DFT results

TiTaFeCo in F-43m
functional: EAM (force field)
lowest optical phonon frequency at Γ (imaginary shown as negative): 178.6 cm^-1

BaZrHf2O7 in C2
functional: SevenNet-0 (machine-learned potential)
ΔEf: -3.31 eV/atom

SbPbF7 in P-1, No. 2, at 2 GPa
functional: HSE
calculated bandgap energy: 5.39 eV

Cu4Pt5Co in P4/mmm, No. 123
functional: LDA (VWN)
near-Fermi-level density of states (DOS, window half-width ≈ 0.2 eV): 0.919 states/eV per atom
degree of spin polarisation around EF: -19.36 %
highest spin magnetic moment among all atomic sites: 1.970 Bohr magnetons

C4Si in R3m, No. 160, ε_[0001] = +2.4%, uniaxial
functional: r²SCAN
hole effective mass mh* harmonically averaged over directions: 0.519 m_e
E(ε) − E(0): 10.97 meV atom⁻¹
uniaxial stress (tension positive): 19.11 GPa

Ni12AlAs3 in P4/mmm
functional: GGA-PBEsol
elastic constant C33: 296.5 GPa
elastic constant C44: 100.0 GPa
νH: 0.321
isotropic aggregate VP: 5.996 km/s
polycrystalline transverse sound velocity: 3.078 km/s
θD^el: 461.2 K

yttrium niobate in P-4m2, No. 115
functional: TPSS
atomic volume: 11.7 Å3/atom
observed: YNbO4 (C2/c): volume 12.36 Å³/atom (diffraction)

CoTaSc2 in Imm2, No. 44, (010)-plane biaxial strain: +2%
functional: r²SCAN
atomic volume: 18.7 Å3/atom

SnK2SeTe in P21/m, No. 11, ε_[010] = +0.75%, uniaxial
functional: PET-OMAD-S (machine-learned potential)
atomic volume: 38.5 Å3/atom

LaYO3 in R-3, at 9 GPa
functional: HSE06+BSE
remark: doubtful
binding energy of the lowest Q = 0 exciton: 0.701 eV
energy of the lowest optically active exciton: 5.343 eV
n(589 nm) with excitonic effects: 2.111

Fe5BGe2 in I4/mcm, +1% biaxial strain in the (100) plane
functional: PET-OMat-S (machine-learned potential)
atomic volume: 11.4 Å3/atom

SnTi2 in P63/mmc, No. 194
functional: r²SCAN
lattice parameter along the a axis: 4.730 angstrom
c-axis length: 5.621 angstrom
mass density: 6.540 g/cc
⟨dNN⟩: 2.757 angstrom
observed: a = 4.653, c = 5.7 Å (Ni2In type)

SnAlBa6Sb in P-6, No. 174
functional: r²SCAN
atomic volume: 43.6 Å3/atom

Ni5Cr in Cmmm, No. 65
functional: DFT-LDA
remark: doubtful
ΔEf: -0.02 eV/atom

Bi2Sb2SeTe5 in Cm
functional: rev-vdW-DF2
remark: doubtful: it relaxed to a cell whose proportions differ from the given one's by over 8%
ΔEf: -0.20 eV/atom

AlCo2Mn in Fm-3m, No. 225, (001)-plane biaxial strain: +0.75%
functional: PBEsol+DMFT
largest long-lived d-shell local moment in the paramagnetic state: 3.188 Bohr magnetons
largest instantaneous d-electron local moment: 3.421 Bohr magnetons

Au4MgSb2 in P42/mnm, No. 136
functional: r2SCAN-L
remark: doubtful: it includes the strain energy of another functional's geometry
ΔEf: -0.02 eV/atom

TaSi5CGe5 in P3m1
functional: rSCAN
remark: doubtful: it includes the strain energy of another functional's geometry
ΔEf: 0.41 eV/atom

HgCd3Te4 in Pmm2, No. 25
functional: r²SCAN
calculated bandgap energy: 0.68 eV
observed: Cd0.75Hg0.25Te (alloy, F-43m): optical gap 1.15 eV (film, electrodeposited as x = 0.72, annealed at 300 C with Hg loss, optical absorption)

VMo3Te8 in Imm2, No. 44
functional: rev-vdW-DF2
ΔEf: -0.26 eV/atom

CuAuSrGe2 in I-4m2, No. 119
functional: HSE
calculated bandgap energy: 0.00 eV

Mo4WNb5 in P4/mmm, No. 123
functional: HSE
calculated bandgap energy: 0.00 eV

Ta5Pt in C2/m
functional: PET-OMAD-S (machine-learned potential)
G_VRH: 65.96 GPa
isotropic Young's modulus in the Voigt–Reuss–Hill (VRH) scheme: 178.8 GPa
νH: 0.355
isotropic aggregate VP: 4.072 km/s
polycrystalline transverse sound velocity: 1.929 km/s
θD^el: 250.4 K

PbB2HfO6 in R-3, No. 148
functional: RPA@r2SCAN
ΔEf: -2.73 eV/atom